Simulation summary

1. CoPtNi2Si4 (Pm), +2% biaxial strain in the (001) plane, other dimensions held: SevenNet-l3i5 (machine-learned potential) elastic strain energy 11.22 meV atom⁻¹, direction-averaged in-plane stress σip (positive for tension) 6.690 GPa
2. Ca2SiCO6 (R32, #155): HSE06@PBE computed E_gap 5.6 eV
3. TiSiO4 (C2), +0.5% biaxial strain in the (001) plane: MACE-MPA-0 (machine-learned potential) volume 20 Å^3/atom
4. In4Ga2As3Sb3 (C2, #5): r²SCAN+rVV10 (remark: doubtful: it includes the strain energy of another functional's geometry) formation energy from the elements -0.3 eV atom⁻¹
5. In2AlP2As (Imm2, #44): PBEsol+D3 volume 24 Å^3/atom
6. ZnIn6SiN8 (Pm, #6): HSE06 computed E_gap 1.1 eV
7. titanium tungsten vanadium silicide (TiW2VSi4) (Pmm2, #25): PBE volume 15 Å^3/atom
8. lithium cobalt fluoride (Li2Co3F8) (R-3m, #166): rev-vdW-DF2 formation energy from the elements -2.1 eV atom⁻¹
9. GST124 (R-3m, #166), uniaxially strained by -2.25% along [1-100]: PBEsol volume 29 Å^3/atom
10. InGaPSb (R3m, #160), (0001) biaxial strain, ε = +1.5%: PBE+D3(BJ) elastic strain energy 4.631 meV atom⁻¹, direction-averaged in-plane stress σip (positive for tension) 1.759 GPa
11. titanium tantalum silicide (TiTaSi) (Ima2, #46): PBEsol volume 15 Å^3/atom
12. tungsten vanadium oxide (WVO4) (Pmma, #51), in the ferromagnetic phase: PBE volume 17 Å^3/atom
13. Ge2N2O (Imm2, #44), uniaxially strained by -1.5% along [010]: PBE+D3 volume 14 Å^3/atom; vs observed: unstrained Ge2N2O (Cmc21): volume = 13.68 Å³/atom (diffraction)
14. lead cadmium selenide (PbCdSe2) (P-6m2, #187): LDA (remark: doubtful: it includes the strain energy of another functional's geometry) formation energy from the elements -0.2 eV atom⁻¹
15. hafnium manganese tin germanide (HfMn6Sn4Ge2) (P6/mmm, #191): SCAN net magnetization 1.1 Bohr magnetons per atom
16. ScBN2 (C2/m, #12): rev-vdW-DF2 volume 9 Å^3/atom